Computed values

When AlCo (Pm-3m) is measured, the bulk modulus is 162 GPa (CsCl type). According to r2SCAN meta-GGA, B2 AlCo (space group #221) has a bulk modulus of 199 GPa. According to DFT (PBEsol), ZnCdMgSe₃ (space group #156) has a volume of 25.6 Å³ per atom. According to PET-OMAD-S (machine-learned potential), Ni₇RuSi₄ (space group #164) (under 5 GPa pressure) has a volume of 10.7 Å³ per atom. At the vdW-DF2 level, ordered ZnS₀.₈₇₅Se₀.₁₂₅ (space group #156) shows a hole mass (harmonic mean over directions) of 0.436 m_e. According to r2SCAN meta-GGA, Sb (space group Pm-3m) has a mean Fermi velocity of 16.59 10⁵ m/s. At the DFT (PBE) level, PtTiSi (space group #62) (same cell size and shape as ZrPtSi) shows a mean distance to the nearest neighbour of 2.569 Å and a mean distance from the Ti site to its 15 nearest neighbours of 3.066 Å. At the DFT (PBE) level, WTeS₆ (space group #123) shows a density of states within about 0.2 eV of the Fermi level of 0.711 states/eV per atom. Experiment gives CoSO4 (Cmcm) a = 5.198 Å (298 K, powder X-ray diffraction, on the paper's own axes) and a density of 3.86 g/cm³ (α, 298 K, crystallographic). At the r2SCAN meta-GGA level, CoSO₄ (space group #63) shows a lattice constant a of 5.184 Å, a lattice constant b of 7.860 Å, a lattice constant c of 6.499 Å, a density of 3.888 g/cm³, a mean distance to the nearest neighbour of 1.561 Å and a shortest distance from S to its first shell of neighbours of 1.458 Å. At the r2SCAN meta-GGA level, A15 IrMo₃ (biaxially strained by +1.5% in the (110) plane) shows a volume of 15.6 Å³ per atom. According to PBE+D3(BJ), K₂Ge₂Br₃I₃ (space group #8) has a hole mass (harmonic mean over directions) of 0.075 m_e. According to DFT (PBE), PtHgF₆ (space group #166) (remark: doubtful) has a hole mass (harmonic mean over directions) of 4.600 m_e. At the PET-OMat-S (machine-learned potential) level, PdAuInSb (space group #216) shows a lowest optical phonon at the zone centre (negative if imaginary) of -30.89 cm⁻¹. At the GLLB-SC level, Sn3Ge3N8 (space group R3) shows a calculated band gap of 1.82 eV. According to r2SCAN meta-GGA, 3R-MoSSe (space group #160) (uniaxial strain ∥ [11-20]: +2%) has a hole mass (harmonic mean over directions) of 0.684 m_e. At the r2SCAN+D3(BJ) level, W₄SSe₆Te (space group #8) (biaxially strained by -0.75% in the (100) plane) shows a lattice constant a of 27.05 Å, a lattice constant b of 3.287 Å, a lattice constant c of 5.687 Å, a density of 9.198 g/cm³, a mean distance to the nearest neighbour of 2.510 Å and a shortest distance from W to its first shell of neighbours of 2.402 Å. At the GFN1-xTB (tight binding) level, NiCo₂Si₆ (space group #164) (biaxially strained by -1.2% in the (11-20) plane) shows an energy relative to the unstrained cell of 2.512 meV/atom and a mean in-plane stress, positive in tension of -2.485 GPa. According to DFT (PBEsol), CuInO (space group #67) (remark: doubtful: it includes the strain energy of another functional's geometry) has a formation energy of -0.46 eV per atom. At the PET-MAD-S 1.6+D3(BJ) (machine-learned potential) level, ordered WSe₁.₂₅Te₀.₇₅ (space group #156) (biaxially strained by -1.5% in the (0001) plane) shows an energy relative to the unstrained cell of 5.964 meV/atom and a mean in-plane stress, positive in tension of -2.944 GPa. According to DFT (PBE), Pb2ZnSeTe2 (space group P-3m1) has a volume of 29.6 Å³ per atom. In the lab, unstrained NiAs2 (rammelsbergite, Pnnm) shows a density of 7.091 g/cm³ (calculated from cell, X-ray). At the DFT (PBEsol) level, NiAs2 (space group Fm-3m) (+1.5% uniaxial strain along [110]) shows a density of 7.141 g/cm³, a mean distance to the nearest neighbour of 2.491 Å, a shortest distance from Ni to its first shell of neighbours of 2.491 Å, a longest distance from Ni to its first shell of neighbours of 2.522 Å and a mean transverse strain of -0.565 %. According to PW91, a sheet of MoSe2 has an ionization potential of 5.39 eV. According to DFT (PBE), CuAgS₂ (space group #14) (biaxially strained by +1.2% in the (001) plane) has a lattice constant a of 5.644 Å, a lattice constant b of 4.822 Å, a lattice constant c of 6.042 Å, a density of 4.871 g/cm³, a mean distance to the nearest neighbour of 2.328 Å and a shortest distance from Ag to its first shell of neighbours of 2.462 Å. According to SevenNet-0 (machine-learned potential), Ni₂PtMn₃Sb₃ (space group #156) (ε_biax = -3% in the (0001) plane, all other strains zero) has an energy relative to the unstrained cell of 23.24 meV/atom and a mean in-plane stress, positive in tension of -6.902 GPa. At the DFT (PBE) level, ordered Mg₀.₆Zn₀.₄O (space group #139) (under 10 GPa pressure) shows a lattice constant a of 2.973 Å, a lattice constant c of 21.03 Å, a density of 5.069 g/cm³, a mean distance to the nearest neighbour of 2.085 Å, a shortest distance from Zn to its first shell of neighbours of 2.102 Å and a longest distance from Zn to its first shell of neighbours of 2.138 Å.